Relaxed structures from a DFT study of Ba on Si's site in Si (Fd-3m); Ba relaxed off the site

They can include metastable forms, forms that only their symmetry keeps from distorting, and reference structures, such as a clean host or a free molecule. Many lattices were held, and may come from another functional.

A supercell with the defect (1 Ba and 63 Si atoms, charge +1, net moment 1 μB), relaxed in r2SCAN:
64
Lattice="0 0 10.8796 0 -10.8796 0 10.8796 0 0" pbc="T T T"
Si 3.351 -7.528 0.627
Si 8.787 -7.428 0.578
Si 3.452 -2.092 0.578
Si 8.888 -1.991 0.626
Si 6.119 -10.199 0.671
Si 0.679 -4.76 0.671
Si 6.119 -4.76 0.675
Ba 0.679 -10.199 1.715
Si 4.745 -8.842 2.007
Si 2.037 -6.134 2.007
Si 7.47 -6.111 2.032
Si 4.768 -3.409 2.032
Si 10.202 -3.385 2.007
Si 7.494 -0.677 2.007
Si 9.554 -8.194 2.601
Si 2.683 -1.324 2.599
Si 6.099 -7.484 3.381
Si 3.395 -4.78 3.382
Si 8.843 -4.739 3.381
Si 6.14 -2.035 3.381
Si 3.504 -10.199 3.48
Si 8.735 -10.2 3.481
Si 0.68 -7.375 3.481
Si 0.679 -2.144 3.48
Si 4.757 -6.122 4.743
Si 7.481 -3.398 4.743
Si 2.028 -8.851 4.768
Si 7.411 -8.815 4.814
Si 10.175 -6.051 4.814
Si 2.063 -3.468 4.814
Si 4.828 -0.704 4.814
Si 10.211 -0.668 4.768
Si 0.68 -10.199 6.136
Si 3.401 -7.478 6.106
Si 8.819 -7.459 6.119
Si 6.119 -4.76 6.108
Si 3.42 -2.06 6.119
Si 8.837 -2.042 6.106
Si 6.119 -10.199 6.183
Si 0.68 -4.759 6.183
Si 4.745 -8.835 7.481
Si 10.181 -8.821 7.457
Si 2.044 -6.134 7.481
Si 7.468 -6.108 7.487
Si 4.771 -3.411 7.487
Si 10.195 -3.385 7.481
Si 2.058 -0.698 7.457
Si 7.494 -0.684 7.481
Si 3.397 -10.205 8.81
Si 8.842 -10.194 8.81
Si 0.674 -7.482 8.81
Si 6.1 -7.472 8.835
Si 3.407 -4.779 8.835
Si 8.832 -4.74 8.835
Si 0.685 -2.037 8.81
Si 6.139 -2.047 8.835
Si 2.014 -8.865 10.089
Si 10.225 -0.654 10.089
Si 7.458 -8.858 10.164
Si 4.751 -6.128 10.214
Si 10.218 -6.098 10.164
Si 2.021 -3.421 10.164
Si 7.487 -3.391 10.214
Si 4.781 -0.661 10.164

A supercell with the defect (1 Ba and 63 Si atoms, charge +1, net moment 1 μB), relaxed in r2SCAN:
64
Lattice="0 0 10.8796 0 -10.8796 0 10.8796 0 0" pbc="T T T"
Si 8.782 -7.438 0.592
Si 3.444 -2.1 0.588
Si 8.859 -2.024 0.618
Si 6.126 -10.211 0.679
Si 3.411 -7.472 0.676
Si 0.671 -4.757 0.679
Si 6.124 -4.757 0.684
Ba 0.916 -9.965 1.531
Si 4.758 -8.861 2.029
Si 2.019 -6.126 2.029
Si 7.463 -6.117 2.036
Si 4.762 -3.418 2.035
Si 10.171 -3.399 2.009
Si 7.482 -0.712 2.009
Si 9.575 -8.238 2.594
Si 2.654 -1.305 2.593
Si 8.77 -10.243 3.441
Si 6.107 -7.49 3.394
Si 3.389 -4.776 3.394
Si 8.834 -4.757 3.395
Si 0.645 -2.114 3.44
Si 6.123 -2.047 3.394
Si 3.507 -10.205 3.512
Si 0.672 -7.374 3.513
Si 2.025 -8.855 4.784
Si 7.446 -8.841 4.787
Si 4.754 -6.126 4.751
Si 10.172 -6.05 4.84
Si 2.038 -3.44 4.789
Si 7.474 -3.407 4.751
Si 4.83 -0.708 4.836
Si 10.21 -0.675 4.77
Si 0.675 -10.207 6.144
Si 3.399 -7.481 6.116
Si 8.822 -7.483 6.129
Si 6.114 -4.768 6.116
Si 3.399 -2.061 6.125
Si 8.834 -2.05 6.11
Si 6.15 -10.208 6.174
Si 0.674 -4.734 6.177
Si 10.164 -8.86 7.478
Si 4.768 -8.842 7.465
Si 2.038 -6.115 7.469
Si 7.463 -6.128 7.486
Si 4.755 -3.418 7.485
Si 10.191 -3.382 7.495
Si 2.022 -0.72 7.476
Si 7.503 -0.69 7.493
Si 3.434 -10.253 8.778
Si 0.637 -7.456 8.785
Si 6.104 -7.488 8.846
Si 3.394 -4.776 8.844
Si 8.822 -4.753 8.83
Si 6.134 -2.062 8.827
Si 8.859 -10.248 8.857
Si 0.633 -2.023 8.857
Si 2.239 -8.656 9.919
Si 7.467 -8.876 10.168
Si 4.772 -6.107 10.208
Si 10.204 -6.096 10.181
Si 2.005 -3.414 10.167
Si 7.475 -3.409 10.207
Si 4.791 -0.681 10.178
Si 10.244 -0.637 10.222

A supercell with the defect (1 Ba and 215 Si atoms, charge +1, net moment 1 μB), relaxed in r2SCAN:
216
Lattice="0 0 16.3194 0 -16.3194 0 16.3194 0 0" pbc="T T T"
Si 14.201 -12.845 0.601
Si 3.475 -2.121 0.602
Si 14.305 -2.015 0.62
Si 6.14 -15.648 0.677
Si 11.554 -15.635 0.675
Si 3.405 -12.914 0.671
Si 8.841 -12.917 0.676
Si 0.673 -10.181 0.676
Si 6.128 -10.194 0.681
Si 11.521 -10.16 0.668
Si 3.404 -7.481 0.676
Si 8.84 -7.481 0.675
Si 14.276 -7.474 0.674
Si 0.685 -4.768 0.675
Si 6.162 -4.801 0.668
Si 11.558 -4.763 0.674
Si 8.847 -2.045 0.674
Ba 0.861 -15.471 1.555
Si 4.769 -14.292 2.026
Si 10.196 -14.277 2.038
Si 7.48 -11.561 2.037
Si 2.027 -11.55 2.028
Si 12.873 -11.512 2.023
Si 4.758 -8.841 2.037
Si 10.183 -8.823 2.044
Si 15.633 -8.827 2.041
Si 2.043 -6.125 2.038
Si 7.497 -6.138 2.044
Si 12.918 -6.116 2.036
Si 4.81 -3.449 2.022
Si 10.204 -3.402 2.036
Si 15.629 -3.397 2.003
Si 7.493 -0.687 2.041
Si 12.923 -0.691 2.005
Si 15.024 -13.664 2.593
Si 2.662 -1.3 2.6
Si 8.844 -15.64 3.4
Si 6.119 -12.922 3.399
Si 11.55 -12.911 3.393
Si 3.398 -10.202 3.4
Si 8.835 -10.198 3.399
Si 14.266 -10.182 3.395
Si 0.68 -7.476 3.4
Si 6.123 -7.486 3.399
Si 11.556 -7.472 3.397
Si 3.411 -4.772 3.392
Si 8.848 -4.764 3.397
Si 14.284 -4.753 3.39
Si 6.138 -2.055 3.394
Si 11.566 -2.036 3.39
Si 14.197 -15.66 3.459
Si 3.512 -15.635 3.509
Si 0.679 -12.804 3.51
Si 0.659 -2.123 3.459
Si 12.921 -3.398 4.749
Si 2.034 -14.284 4.789
Si 7.485 -14.281 4.76
Si 12.868 -14.265 4.808
Si 4.761 -11.559 4.755
Si 10.195 -11.553 4.759
Si 15.609 -11.478 4.838
Si 2.038 -8.835 4.761
Si 7.48 -8.841 4.762
Si 12.91 -8.828 4.761
Si 4.767 -6.125 4.759
Si 10.203 -6.117 4.762
Si 15.638 -6.117 4.757
Si 2.055 -3.452 4.807
Si 7.491 -3.409 4.761
Si 4.841 -0.708 4.835
Si 10.202 -0.681 4.758
Si 15.654 -0.665 4.773
Si 3.41 -12.911 6.126
Si 8.838 -12.915 6.117
Si 14.268 -12.912 6.14
Si 6.121 -10.2 6.119
Si 11.556 -10.195 6.118
Si 3.406 -7.482 6.117
Si 8.841 -7.479 6.118
Si 14.276 -7.472 6.117
Si 6.125 -4.764 6.117
Si 11.564 -4.757 6.118
Si 3.409 -2.052 6.138
Si 8.848 -2.044 6.117
Si 14.277 -2.044 6.113
Si 0.681 -15.638 6.15
Si 6.172 -15.635 6.166
Si 11.526 -15.644 6.152
Si 0.686 -10.149 6.167
Si 0.677 -4.796 6.152
Si 4.765 -14.282 7.485
Si 10.181 -14.272 7.494
Si 15.631 -14.271 7.493
Si 2.038 -11.553 7.486
Si 7.479 -11.558 7.478
Si 12.906 -11.549 7.491
Si 4.762 -8.841 7.478
Si 10.198 -8.837 7.48
Si 15.63 -8.808 7.504
Si 2.048 -6.139 7.495
Si 7.482 -6.121 7.48
Si 12.919 -6.115 7.479
Si 4.77 -3.412 7.489
Si 10.204 -3.401 7.478
Si 15.642 -3.399 7.479
Si 2.049 -0.688 7.491
Si 7.511 -0.69 7.504
Si 12.92 -0.677 7.479
Si 3.406 -15.64 8.842
Si 14.276 -15.641 8.843
Si 0.681 -12.914 8.843
Si 6.122 -12.917 8.839
Si 11.55 -12.916 8.842
Si 3.405 -10.198 8.839
Si 8.838 -10.199 8.838
Si 14.274 -10.19 8.841
Si 6.122 -7.482 8.838
Si 11.559 -7.477 8.837
Si 3.405 -4.77 8.842
Si 8.843 -4.761 8.837
Si 14.278 -4.756 8.837
Si 0.68 -2.044 8.842
Si 6.129 -2.047 8.841
Si 11.564 -2.043 8.837
Si 8.849 -15.64 8.854
Si 0.68 -7.471 8.855
Si 2.039 -14.28 10.196
Si 7.486 -14.277 10.192
Si 12.91 -14.277 10.194
Si 4.762 -11.558 10.198
Si 10.194 -11.555 10.203
Si 15.634 -11.552 10.194
Si 2.042 -8.833 10.193
Si 7.479 -8.84 10.199
Si 12.915 -8.834 10.202
Si 4.764 -6.125 10.202
Si 10.2 -6.119 10.198
Si 15.638 -6.113 10.199
Si 2.042 -3.409 10.194
Si 7.485 -3.405 10.202
Si 12.921 -3.399 10.198
Si 4.767 -0.685 10.194
Si 10.205 -0.681 10.198
Si 15.637 -0.682 10.198
Si 6.141 -15.648 11.537
Si 14.272 -12.916 11.546
Si 0.674 -10.18 11.538
Si 3.404 -2.048 11.547
Si 0.681 -15.64 11.552
Si 11.553 -15.64 11.551
Si 3.4 -12.921 11.551
Si 8.836 -12.919 11.558
Si 6.12 -10.202 11.558
Si 11.556 -10.196 11.559
Si 3.402 -7.484 11.559
Si 8.84 -7.48 11.556
Si 14.276 -7.471 11.555
Si 0.681 -4.766 11.552
Si 6.125 -4.765 11.558
Si 11.562 -4.759 11.555
Si 8.849 -2.045 11.555
Si 14.28 -2.042 11.558
Si 4.788 -14.283 12.882
Si 10.196 -14.279 12.913
Si 15.616 -14.29 12.898
Si 7.476 -11.56 12.918
Si 12.916 -11.559 12.913
Si 2.038 -11.533 12.883
Si 4.76 -8.844 12.918
Si 10.197 -8.838 12.918
Si 15.637 -8.829 12.911
Si 2.04 -6.123 12.913
Si 7.482 -6.122 12.918
Si 12.919 -6.114 12.918
Si 4.76 -3.404 12.913
Si 10.206 -3.401 12.917
Si 15.646 -3.41 12.904
Si 2.029 -0.703 12.899
Si 7.49 -0.683 12.912
Si 12.909 -0.676 12.902
Si 3.44 -15.676 14.212
Si 0.645 -12.882 14.212
Si 14.278 -15.665 14.26
Si 8.844 -15.642 14.275
Si 6.119 -12.928 14.276
Si 11.554 -12.918 14.271
Si 3.393 -10.202 14.275
Si 8.837 -10.2 14.274
Si 14.271 -10.187 14.265
Si 0.679 -7.477 14.275
Si 6.121 -7.484 14.274
Si 11.558 -7.475 14.272
Si 3.403 -4.766 14.272
Si 8.847 -4.763 14.271
Si 14.281 -4.754 14.274
Si 6.133 -2.051 14.266
Si 0.653 -2.039 14.265
Si 11.567 -2.041 14.274
Si 2.204 -14.116 15.381
Si 7.486 -14.279 15.634
Si 12.907 -14.303 15.609
Si 10.195 -11.555 15.634
Si 4.773 -11.547 15.632
Si 15.648 -11.531 15.621
Si 2.042 -8.834 15.634
Si 7.482 -8.838 15.635
Si 12.913 -8.83 15.634
Si 4.765 -6.125 15.634
Si 10.198 -6.122 15.637
Si 15.636 -6.118 15.633
Si 2.015 -3.412 15.61
Si 7.491 -3.407 15.634
Si 12.918 -3.403 15.641
Si 4.788 -0.672 15.623
Si 10.203 -0.684 15.633
Si 15.66 -0.651 15.595

A supercell with the defect (1 Ba and 63 Si atoms, charge +1, net moment 1 μB), relaxed in HSE06 with r2SCAN's correction to the forces for the k-mesh:
64
Lattice="0 0 10.8634 0 -10.8634 0 10.8634 0 0" pbc="T T T"
Si 8.778 -7.423 0.579
Si 3.443 -2.087 0.577
Si 8.862 -2.006 0.598
Si 6.124 -10.19 0.668
Si 3.405 -7.463 0.66
Si 0.678 -4.744 0.667
Si 6.121 -4.745 0.673
Ba 0.906 -9.966 1.588
Si 4.756 -8.839 2.016
Si 2.023 -6.11 2.016
Si 7.458 -6.101 2.021
Si 4.759 -3.404 2.02
Si 10.161 -3.384 1.994
Si 7.479 -0.704 1.994
Si 9.556 -8.204 2.596
Si 2.673 -1.311 2.601
Si 8.76 -10.222 3.429
Si 6.106 -7.474 3.377
Si 3.391 -4.762 3.377
Si 8.83 -4.745 3.375
Si 0.651 -2.11 3.429
Si 6.12 -2.037 3.375
Si 3.516 -10.181 3.503
Si 0.682 -7.354 3.501
Si 4.754 -6.109 4.733
Si 7.467 -3.396 4.732
Si 2.029 -8.834 4.773
Si 7.436 -8.821 4.774
Si 10.162 -6.03 4.825
Si 2.04 -3.431 4.777
Si 4.833 -0.7 4.825
Si 10.2 -0.665 4.758
Si 0.682 -10.186 6.128
Si 3.403 -7.462 6.097
Si 8.815 -7.465 6.105
Si 6.112 -4.755 6.096
Si 3.401 -2.053 6.103
Si 8.826 -2.042 6.089
Si 6.148 -10.185 6.163
Si 0.679 -4.722 6.164
Si 4.762 -8.82 7.45
Si 10.151 -8.837 7.457
Si 2.041 -6.102 7.454
Si 7.457 -6.111 7.466
Si 4.752 -3.405 7.465
Si 10.179 -3.367 7.478
Si 2.026 -0.713 7.457
Si 7.499 -0.684 7.477
Si 3.431 -10.231 8.758
Si 8.856 -10.228 8.834
Si 6.102 -7.471 8.823
Si 0.642 -7.443 8.763
Si 3.395 -4.762 8.823
Si 8.815 -4.741 8.806
Si 6.13 -2.053 8.805
Si 0.637 -2.011 8.835
Si 2.204 -8.671 9.924
Si 7.462 -8.857 10.144
Si 2.005 -3.399 10.144
Si 4.766 -6.093 10.185
Si 10.195 -6.079 10.156
Si 7.471 -3.394 10.184
Si 4.788 -0.67 10.155
Si 10.257 -0.604 10.205

A supercell with the defect (1 Ba and 63 Si atoms, charge +1, net moment 1 μB), relaxed in PBEsol with r2SCAN's correction to the forces for the k-mesh:
64
Lattice="0 0 10.8716 0 -10.8716 0 10.8716 0 0" pbc="T T T"
Si 6.098 -10.183 0.702
Ba 1.885 -10.039 0.745
Si 8.772 -7.499 0.691
Si 3.5 -7.313 0.67
Si 0.645 -4.743 0.702
Si 6.218 -4.711 0.729
Si 3.434 -2.133 0.671
Si 8.809 -1.981 0.708
Si 10.091 -9.037 1.831
Si 1.958 -6.153 2.038
Si 10.107 -3.422 2.047
Si 4.72 -8.843 2.053
Si 7.464 -6.141 2.09
Si 4.761 -3.453 2.082
Si 7.399 -0.704 2.081
Si 2.502 -1.319 2.655
Si 0.564 -7.617 3.271
Si 8.785 -10.198 3.374
Si 6.063 -7.472 3.432
Si 3.338 -4.79 3.404
Si 8.822 -4.798 3.454
Si 0.516 -2.091 3.483
Si 6.076 -2.068 3.452
Si 3.473 -10.231 3.553
Si 1.954 -8.849 4.728
Si 7.477 -8.813 4.749
Si 10.24 -6.151 4.753
Si 4.705 -6.103 4.778
Si 2.031 -3.385 4.784
Si 7.461 -3.415 4.787
Si 10.114 -0.635 4.807
Si 4.833 -0.688 4.89
Si 0.642 -10.186 6.143
Si 3.335 -7.482 6.084
Si 8.826 -7.453 6.109
Si 0.683 -4.759 6.146
Si 6.08 -4.75 6.14
Si 6.214 -10.17 6.163
Si 8.805 -2.05 6.157
Si 3.367 -2.013 6.165
Si 4.777 -8.801 7.408
Si 10.111 -8.859 7.488
Si 2.029 -6.137 7.525
Si 7.465 -6.101 7.475
Si 4.712 -3.391 7.5
Si 10.197 -3.374 7.516
Si 1.959 -0.684 7.522
Si 7.489 -0.685 7.55
Si 3.445 -10.199 8.731
Si 0.52 -7.446 8.844
Si 6.077 -7.434 8.819
Si 8.803 -4.728 8.839
Si 8.809 -10.197 8.921
Si 3.368 -4.734 8.872
Si 6.078 -2.036 8.854
Si 0.554 -1.933 8.954
Si 2.626 -8.122 9.488
Si 7.4 -8.804 10.183
Si 4.85 -5.982 10.204
Si 1.962 -3.371 10.194
Si 7.491 -3.337 10.211
Si 4.739 -0.656 10.219
Si 10.114 -6.076 10.253
Si 10.17 -0.501 10.412
